Within r2SCAN+rVV10+SOC, rhombohedral ZnCd$_5$S$_3$Se$_3$ [No. 146] is found to have a ΔE$_f$ of -0.8 eV/atom.
Within r2SCAN meta-GGA, tetragonal InLuY$_2$O [No. 123] (at 15 GPa) (remark: without LO-TO splitting) is found to have a top zone-centre optical mode of 510 cm-1.
orthorhombic Li$_2$KSb [No. 38] was studied in GGA-PBEsol (remark: doubtful), where its length of lattice vector a equals 6.042 Å and its b lattice parameter equals 4.723 Å.
monoclinic Al$_2$InP$_2$Sb [No. 8] was studied in HSE06 hybrid DFT, where its electron effective mass m* equals 0.19 mₑ.
hexagonal Al$_9$Pt$_2$Sr [No. 191] was studied in r2SCAN+rVV10, where its density of states within about 0.4 eV of the Fermi energy equals 0.343 states/eV per atom.
Be2HgZnS4 [Cm] (on the lattice of Be2HgZnSe4) was studied in SevenNet-l3i5 (machine-learned potential) (remark: without LO-TO splitting), where its top zone-centre optical mode equals 602 cm-1.
As measured, unstrained GaN (P63mc) has a volume of 11.52 Å³/atom (diffraction). Within rMS-RPBEl, zinc-blende GaN [F-43m] (-3% biaxial strain in the (110) plane) is found to have a mean atomic volume of 11 Å³ per atom.
monoclinic GaAlW$_2$S$_8$ [No. 8] was studied in vdW-DF3-opt2, where its mean atomic volume equals 18 Å³ per atom.
AgInGeTe2S2 [C2] was studied in PBEsol+D3, where its hole effective mass (harmonic mean over directions) equals 0.194 mₑ and its formation energy referenced to the I-4 phases of AgInGeS$_4$ and AgInGeTe$_4$ equals 6.327 meV per atom.
Heusler GaNi$_2$Zr was studied in GGA-PBEsol, where its ΔE$_f$ equals -0.6 eV/atom.
Within HSE06 hybrid DFT, tetragonal SnPd$_2$Rh [No. 123] (on the lattice of RhNi2Sn) (remark: without LO-TO splitting) is found to have a top zone-centre optical mode of 291 cm-1.
In experiments on unstrained HgS (P3121), the band gap is 2.1 eV (red form). cinnabar (mercury sulfide) [No. 154] (-4.5% biaxial strain in the (10-10) plane, other dimensions held) was studied in DD-r2SCANH, where its calculated smallest direct gap equals 1.897 eV.